CaVOS2 in P-1
functional: DFT (r2SCAN)
formation energy: -2.02 eV atom⁻¹

VO(OH) in P-1, No. 2
functional: r2SCAN+U+rVV10
formation energy: -1.98 eV atom⁻¹

CsAgI3 in I4/mmm, No. 139
functional: r2SCAN+rVV10
average volume per atom: 39.0 Å³ per atom

Y3Fe2Mo2O13 in P1, No. 1
functional: r2SCAN+U
formation energy: -2.53 eV atom⁻¹

La2Ru3Si3 in P4/nmm, No. 129
functional: DFT (r2SCAN)
formation energy: -0.90 eV atom⁻¹

NiV2S4 in C2/m, No. 12, no spin
functional: DFT (r2SCAN)
average volume per atom: 14.7 Å³ per atom

AgGdS2 in R-3m, No. 166
functional: DFT (PBE)
largest site-resolved magnetic moment: 6.86 μB
saturation magnetic polarisation Js: 0.00 T
energy of the lowest non-ferromagnetic order relative to the ferromagnetic state: -7 meV per magnetic atom

SrGeRuO5 in C2/c, No. 15, bands: r2scan, kelvin: 600
functional: r2SCAN+DMFT on the frontier bands at 600 K, paramagnetic
long-lived local moment along one axis from paramagnetic DMFT on the frontier bands: 1.9 μB

Rb2WBr6 in I4/mmm, No. 139
functional: DFT (r2SCAN)
average volume per atom: 33.2 Å³ per atom
observed: Rb2WBr6 (Fm-3m): volume = 32.06 Å³/atom (diffraction)

BaLaNiO4 in I4mm, No. 107
functional: r2SCAN+U
formation energy: -2.60 eV atom⁻¹

Na2GeN2 in Pbcn, No. 60, no spin
functional: r2SCAN+rVV10
G: 42 GPa
modulus of elasticity in tension: 107 GPa

WO2(TeO3) in C2, No. 5
functional: an optimally tuned hybrid (PBE-based, with a spin-orbit correction)
calculated smallest vertical gap minus fundamental gap at the optimally tuned hybrid level: 0.09 eV

Ta2BAs in P63/mmc, No. 194
functional: DFT (PBE)
G: 137.3 GPa
modulus of elasticity in tension: 336 GPa

Li2CoO3 in Fddd
functional: hybrid DFT (HSE06)
calculated band-gap energy: 2.73 eV

SrLaH6 in R-3m, No. 166
functional: DFT (r2SCAN)
formation energy: -0.45 eV atom⁻¹

ordered Rb1.5Li0.5PdO2 in P2/m, No. 10
functional: hybrid DFT (HSE06)
calculated band-gap energy: 2.50 eV

Li2Ca2MgO4 in R-3m, No. 166
functional: DFT (r2SCAN)
net spin moment: 0.00 μ_B/atom

ScRu5Si4 in C2/m
functional: DFT (r2SCAN)
average volume per atom: 12.9 Å³ per atom

ordered Cs0.75Li0.25Pb in P-4m2, No. 115, no spin
functional: DFT (PBE)
calculated band-gap energy: 0.00 eV

La2IrAu3Ga4 in P-4m2, No. 115
functional: DFT (r2SCAN)
G: 27 GPa
modulus of elasticity in tension: 75 GPa

Pd3Tl2Se2 in R-3m, No. 166
functional: DFT (r2SCAN)
net spin moment: 0.00 μ_B/atom

VCo2 in Pnma, No. 62
functional: DFT (PBEsol)
average volume per atom: 10.8 Å³ per atom

BaCl in Fm-3m, No. 225
functional: DFT (PBE)
calculated density: 4.42 g/cm3
cohesive energy (E_coh): 3.46 eV atom⁻¹
D(EF): 0.69 per eV per atom

CoOsAs4 in P2/m, No. 10
functional: DFT (r2SCAN)
calculated density: 9.36 g/cm3
signed distance to the hull of all other phases (positive above): 21 meV/atom
cohesive energy (E_coh): 4.31 eV atom⁻¹
D(EF): 0.168 per eV per atom

KBaNbSe4 in P21/m, No. 11, no spin
functional: DFT (PBE)
calculated density: 3.87 g/cm3
cohesive energy (E_coh): 4.19 eV atom⁻¹

Na2PdH2 in I4/mmm, No. 139
functional: r2SCANh
average volume per atom: 14.1 Å³ per atom

Ba2Cd2Sb3 in C2/m, No. 12
functional: HSEsol
net spin moment: 0.00 μ_B/atom

orthorhombic ZnSiN2 in Pna21, No. 33
functional: DFT (r2SCAN)
bulk modulus B0: 214 GPa

TlSbSe2 in P-1, No. 2
functional: r2SCAN+rVV10
calculated density: 6.92 g/cm3
signed distance to the hull of all other phases (positive above): 13 meV/atom
cohesive energy (E_coh): 3.01 eV atom⁻¹

LuSiO2N in P21, No. 4
functional: DFT (r2SCAN)
calculated density: 6.94 g/cm3
signed distance to the hull of all other phases (positive above): 149 meV/atom
cohesive energy (E_coh): 6.61 eV atom⁻¹

AgTl3 in Pm-3m, No. 221
functional: DFT (r2SCAN)
formation energy: 0.14 eV atom⁻¹

CuFeCl4 in P-42c, No. 112
functional: r2SCAN+U
calculated density: 2.90 g/cm3
signed distance to the hull of all other phases (positive above): 59 meV/atom